trigonal MnAs₂O₆ [P3̄1m], -2.4% uniaxial strain along [11-20], other dimensions held by PBE -> largest on-site spin moment 4.511 μ_B, E(ε) − E(0) 6.849 meV/atom, stress along the uniaxial loading direction (positive for tension) -8.029 GPa
tetragonal LiMnAs [P4/nmm], +1% biaxial strain in the (001) plane by PBEsol -> largest on-site spin moment 3.385 μ_B, E(ε) − E(0) 0.891 meV/atom, avg. in-plane stress (+ = tension) 1.028 GPa [expt.: LiMnAs (P4/nmm): ordered moment = 3.72 μB (for Mn, at 1.6 K, by neutron diffraction, on a powder)]